{"formula": "SiGe3O8", "sg": "Immm", "case": "-2% biaxial strain in the (001) plane", "xc": "DFT (LDA)", "me* [m_e]": 0.34}
{"formula": "SrZrO₂", "sg": "R3m", "xc": "DFT-r2SCAN", "V/N [Å3/atom]": 19.2}
{"formula": "Ba₂TiSnO₆", "sg": "Pmm2", "case": "constrained to the Pb₂TiSnO₆ lattice", "xc": "DFT-HSE06", "theoretical band gap Eg [eV]": 3.93}
{"formula": "Ba₃Au₂O₆", "sg": "I4/mmm", "xc": "optB86b-vdW", "DOS within ~0.4 eV of EF [states/eV per atom]": 0.438}
{"formula": "Mg₃ScGaO₆", "sg": "R3m", "xc": "DFT-PBE", "V/N [Å3/atom]": 12.0}
{"formula": "α-Ti", "sg": "P63/mmc", "xc": "DFT-r2SCAN", "DOS within ~0.2 eV of EF [states/eV per atom]": 0.900, "⟨vF⟩ [10⁵ m/s]": 3.170}
{"formula": "MnFeNi₂", "sg": "Pmmm", "case": "-3.6% [001] uniaxial strain, lateral dimensions fixed", "xc": "DFT-PBE", "⟨dNN⟩ [Å]": 2.499, "smallest first-neighbour distance of nickel [Å]": 2.494, "distance from Ni to its farthest first-shell neighbor [Å]": 2.628}
{"formula": "hcp cadmium", "case": "external pressure of 1.5 GPa", "xc": "PET-OMAD-S (machine-learned potential)", "V/N [Å3/atom]": 20.4, "experimental value": "Cd (P63/mmc) at ambient pressure: volume = 21.59 Å³/atom (diffraction)"}
{"formula": "NiCu₃Al₈", "sg": "C2", "xc": "DFT-PBE", "V/N [Å3/atom]": 14.7}
{"formula": "ReSeTe", "case": "free-standing 2D crystal, constrained to the WSeTe lattice", "xc": "DFT-PBEsol", "remark": "doubtful", "work function φ [eV]": 3.82}
{"formula": "Ti4Al2CO", "sg": "P-3m1", "xc": "DFT-PBEsol", "ΔEf [eV per atom]": -1.16}
{"formula": "Zr₃MoN₄", "sg": "Cmmm", "xc": "DFT (LDA)", "DOS within ~0.2 eV of EF [states/eV per atom]": 0.316}
{"formula": "Cr₂CoPb", "sg": "Fm3̄m", "xc": "SevenNet-l3i5 (machine-learned potential)", "remark": "without LO-TO splitting", "highest phonon wavenumber at q = 0 (without LO–TO splitting) [1/cm]": 214}
{"formula": "rhombohedral tungsten disulfide", "case": "(0001)-plane biaxial strain: -4.5%", "xc": "DFT (LDA)", "V/N [Å3/atom]": 15.8, "experimental value": "unstrained WS2 (R3m): volume = 17.74 Å³/atom (diffraction)"}
{"formula": "Hf₃MoC₂N₂", "sg": "P4mm", "xc": "DFT-PBE", "V/N [Å3/atom]": 11.7}
{"formula": "Si₃C₂", "sg": "Cm", "case": "uniaxial strain ε = -0.8% along [010]", "xc": "GFN1-xTB (tight binding)", "V/N [Å3/atom]": 13.1}
{"formula": "Ti₂NbAlC₂", "sg": "P3m1", "case": "external pressure of 6 GPa", "xc": "DFT-PBE", "V/N [Å3/atom]": 12.6}
{"formula": "YIn₃O₆", "sg": "R3", "xc": "SevenNet-0 (machine-learned potential)", "ΔEf [eV per atom]": -2.08}
{"formula": "L12 Pd3Au", "sg": "Pm-3m", "xc": "EAM (force field)", "V/N [Å3/atom]": 15.3}
{"formula": "cubic sodium niobate", "xc": "DFT (LDA)", "ΔEf [eV per atom]": -2.78, "experimental value": "NaNbO3 (orthorhombic perovskite, Pbcm): formation enthalpy = -1299 kJ/mol (powder, 298 K, oxide melt solution calorimetry with thermochemical cycle)"}
{"formula": "Ir₂NiSi₆", "sg": "Immm", "xc": "DFT (LDA)", "remark": "doubtful: it includes the strain energy of another functional's geometry", "ΔEf [eV per atom]": -0.53}
{"formula": "GaB₃N₃As", "sg": "Pmm2", "xc": "PBE+D3(BJ)", "mass per unit volume [g/cm3]": 2.550, "⟨dNN⟩ [Å]": 1.519, "a-axis lattice constant [Å]": 2.590, "unit cell dimension b [Å]": 6.762, "cell length c [Å]": 8.146, "mean first-shell distance at the Ga site [Å]": 1.960}
{"formula": "β-LaSc₃B₄O₁₂", "xc": "DFT-HSE06", "theoretical band gap Eg [eV]": 6.38}
{"formula": "WRu3O8", "sg": "P2/m", "case": "+4.5% biaxial strain in the (001) plane", "xc": "DFT-r2SCAN", "remark": "doubtful: the average over energy may be far from the value at the Fermi level itself, and can even change the other way", "DOS within ~0.4 eV of EF [states/eV per atom]": 0.573}
{"formula": "WRuO₄", "sg": "Cmmm", "xc": "DFT-PBE", "V/N [Å3/atom]": 11.1}
{"formula": "GaAlB₂N₄", "sg": "Cm", "case": "(001)-plane biaxial strain: +1.2%", "xc": "HSE06@PBE", "theoretical minimum direct energy gap [eV]": 5.408}
{"formula": "Zr₃CN", "sg": "R3c", "xc": "PET-OMat-S (machine-learned potential)", "bulk modulus [GPa]": 176}
{"formula": "ZnTe (zinc telluride)", "case": "(001)-plane biaxial strain: +2.4%", "xc": "DFT-PBE", "mass per unit volume [g/cm3]": 5.316, "⟨dNN⟩ [Å]": 2.697, "smallest first-neighbour distance of tellurium [Å]": 2.697, "distance from Te to its farthest first-shell neighbor [Å]": 2.697, "strain along the (001) plane normal [%]": -2.598, "experimental value": "unstrained ZnTe (F-43m): density = 5.64 g/cm³ (300 K)"}
{"formula": "HfV3O8", "sg": "Pm", "xc": "LDA+U", "maximum local spin moment [μ_B]": 1.092}
{"formula": "orthorhombic tridymite (silica)", "sg": "C222₁", "case": "uniaxial strain ε = +4.5% along [010]", "xc": "r²SCAN+D3(BJ)", "ε(0)": 3.9, "experimental value": "unstrained SiO2 (amorphous, fused silica): static permittivity = 3.78"}
{"formula": "monoclinic zinc tungstate", "xc": "rVV10", "V/N [Å3/atom]": 11.4, "experimental value": "volume = 11.07 Å³/atom (293 K, diffraction)"}
{"formula": "YRuB", "sg": "P6̄2m", "xc": "DFT-r2SCAN", "remark": "doubtful", "DOS within ~0.2 eV of EF [states/eV per atom]": 0.709}